According to hybrid DFT (HSE06), the point defect H_i^0 in LiCs2PO4 (space group Cmc21) (32-atom supercell) (remark: doubtful: the cell's symmetry or starting geometry may have kept it from a lower structure) has a computed widest gap near the Fermi level of 5.256 eV, a computed gap between filled and empty levels of 0.683 eV and a largest spin moment on one atom of 0.061 μB.
According to mBJ, BeH2O2 (space group P212121) has a computed widest gap near the Fermi level of 8.716 eV and a computed gap between filled and empty levels of 8.716 eV.
According to DFT (r2SCAN), magnesium cadmium zinc oxide (MgCd2ZnO4) (space group P2/m) has a computed widest gap near the Fermi level of 0.986 eV and a computed gap between filled and empty levels of 0.986 eV.
At the r²SCAN+D3(BJ) level, the point defect N_Se (site 1 of 5) in a sheet of TiHf3S3Se5 (site fraction 1/15) shows a computed widest gap near the Fermi level of 0.742 eV and a computed gap between filled and empty levels of 0.000 eV.
According to DFT (LDA), zircon-type HfSiO4 has a computed widest gap near the Fermi level of 5.181 eV and a computed gap between filled and empty levels of 5.181 eV. Experimentally, HfSiO4 (amorphous) has a band gap of 6.0 eV.
According to DD-RSH-CAM, the point defect Ti_Cd in wurtzite CdSe (doped with 5.56% titanium) (remark: doubtful) has a computed widest gap near the Fermi level of 1.047 eV, a computed gap between filled and empty levels of 1.047 eV and a net spin moment of the cell of 2 μB. Experimentally, undoped CdSe (P63mc) has a band gap of 1.74 eV (300 K).
According to DD-r²SCANH, the point defect Fe_Al^0 in lanthanum iron aluminum oxide (La2FeAlO6) (space group R-3) (40-atom supercell) (remark: not the ground state) has a computed widest gap near the Fermi level of 2.719 eV, a computed gap between filled and empty levels of 2.719 eV, a net spin moment of the cell of 25 μB and a largest spin moment on one atom of 4.188 μB.
At the hybrid DFT (HSE06) level, a neutral Cd vacancy (next to 2 S, 1 Se and 1 Te) in Cd6S2Se3Te (space group P31m) (36-atom cell) shows a computed widest gap near the Fermi level of 1.115 eV and a largest spin moment on one atom of 0.524 μB.
According to vdW-DF3-opt1, the point defect In_Al in AlYGeO5 (space group Pbam) (site fraction 1/4) has a computed widest gap near the Fermi level of 3.451 eV and a computed gap between filled and empty levels of 3.451 eV.
At the DFT (r2SCAN) level, the point defect Cd_Mg in magnesium carbide (Mg2C) (space group Fm-3m) (site fraction 1/32) shows a computed widest gap near the Fermi level of 1.149 eV and a computed gap between filled and empty levels of 1.149 eV.
According to DFT (PBEsol), ordered Ge0.125Si0.875 (space group P1) has a computed widest gap near the Fermi level of 0.434 eV and a computed gap between filled and empty levels of 0.434 eV.
According to DFT (PBEsol), the point defect V_Te^0 in InNaSeTe (space group Cc) (32-atom supercell) has a computed widest gap near the Fermi level of 1.456 eV and a computed gap between filled and empty levels of 1.456 eV.
According to hybrid DFT (HSE06), Zn substituting for Ca in CaGeO3 perovskite (space group Pnma) (1 in 8) has a computed widest gap near the Fermi level of 3.936 eV and a computed gap between filled and empty levels of 3.936 eV.
According to TASK, the point defect Sn_Ga in Ga2Ag2Se3Te (space group C2) (site fraction 1/8) has a computed widest gap near the Fermi level of 0.685 eV and a computed gap between filled and empty levels of 0.000 eV.
According to PBEsol0, radium aluminum telluride (RaAl2Te4) (space group I422) has a computed widest gap near the Fermi level of 2.951 eV and a computed gap between filled and empty levels of 2.951 eV.
According to DFT (r2SCAN), Rb2CuBr3 (space group Pnma) has a computed widest gap near the Fermi level of 2.290 eV and a computed gap between filled and empty levels of 2.290 eV.
At the GW (G₀W₀@r²SCAN) level, S substituting for O (4-fold site) in Li2HfTeO6 (space group R3) (1 in 24) shows a computed widest gap near the Fermi level of 4.580 eV and a computed gap between filled and empty levels of 4.580 eV. As measured, undoped Li2HfTeO6 (R3) has a band gap of 3.98 eV (powder).
At the DFT (r2SCAN) level, the point defect Br_F in rhodium fluoride (RhF3) (space group Fd-3m) (site fraction 1/24) shows a computed widest gap near the Fermi level of 1.299 eV and a computed gap between filled and empty levels of 1.299 eV.
At the hybrid DFT (HSE06) level, calcium vanadium oxide (CaV2O5) (space group Pmmn) (remark: not the ground state) shows a computed widest gap near the Fermi level of 3.122 eV, a computed gap between filled and empty levels of 3.122 eV and a largest spin moment on one atom of 1.008 μB.
At the hybrid DFT (HSE06) level, the point defect V_Li^0 in lithium gallium oxide (LiGaO2) (space group I-42d) (32-atom supercell) shows a computed widest gap near the Fermi level of 3.825 eV, a computed gap between filled and empty levels of 0.000 eV, a net spin moment of the cell of 1 μB and a largest spin moment on one atom of 0.243 μB. In the lab, undoped LiGaO2 (orthorhombic, Pna21) shows a band gap of 5.6 eV.
At the hybrid DFT (HSE06) level, yttrium scandium indium nitride (Y2Sc4InN7) (space group R-3m) shows a computed widest gap near the Fermi level of 1.292 eV and a computed gap between filled and empty levels of 1.292 eV.
At the optB88-vdW level, zinc titanium fluoride (ZnTiF6) (space group P-31c) shows a computed widest gap near the Fermi level of 4.127 eV and a computed gap between filled and empty levels of 4.127 eV.
According to DFT (PBEsol), the point defect Ge_P in ZnAgPS4 (space group I-4) (site fraction 1/5) has a computed widest gap near the Fermi level of 2.276 eV and a computed gap between filled and empty levels of 0.000 eV. As measured, undoped ZnAgPS4 (phase not stated) has a band gap of 2.76 eV.
According to HISS, the point defect Mn_Al in intermetallic RuAl2 (space group I4/mmm) (site fraction 1/32) (remark: doubtful: the moment doesn't fit the electron count, so bands are partly filled on this k-mesh) has a computed widest gap near the Fermi level of 0.450 eV, a computed gap between filled and empty levels of 0.000 eV, a net spin moment of the cell of 5 μB and a largest spin moment on one atom of 4.332 μB. In the lab, undoped RuAl2 (Fddd) shows a band gap of 0.3 eV (polycrystal, 95% dense, Arrhenius fit of resistivity above 500 K).
According to hybrid DFT (HSE06), the point defect V_Rb^0 (site 2 of 2) in rubidium oxide (Rb2O) (space group R-3m) (24-atom supercell) has a computed widest gap near the Fermi level of 0.534 eV, a computed gap between filled and empty levels of 0.206 eV, a net spin moment of the cell of 1 μB and a largest spin moment on one atom of 0.353 μB.
At the r²SCANh level, yttrium aluminum oxide (YAlO3) (space group Pnma) shows a computed widest gap near the Fermi level of 7.243 eV and a computed gap between filled and empty levels of 7.243 eV.
According to r²SCANh, NbSeO5 (space group P1) has a computed widest gap near the Fermi level of 4.130 eV and a computed gap between filled and empty levels of 4.130 eV.
According to mBEEF, a neutral S vacancy (site 1 of 5) in Cd8S7Se (space group Pmm2) (32-atom cell) has a computed widest gap near the Fermi level of 1.660 eV and a computed gap between filled and empty levels of 1.660 eV.
At the r²SCAN0 level, the point defect Y_Sc (site 2 of 2) in BiSc2SbTe6 (space group P1) (site fraction 1/6) shows a computed widest gap near the Fermi level of 1.985 eV and a computed gap between filled and empty levels of 1.985 eV.
At the CAM-B3LYP level, Sr5Sn3 (space group Fmmm) shows a computed widest gap near the Fermi level of 2.008 eV and a computed gap between filled and empty levels of 2.008 eV.
At the hybrid DFT (HSE06) level, Ti2ZrGeO8 (space group C222) shows a computed widest gap near the Fermi level of 4.060 eV and a computed gap between filled and empty levels of 4.060 eV.
At the B3PW91 level, magnesium vanadium oxide (Mg3V2O8) (space group Cmce) shows a computed widest gap near the Fermi level of 5.219 eV and a computed gap between filled and empty levels of 5.219 eV. In experiments on it, the optical gap is 3.85 eV (fundamental absorption boundary, optical absorption).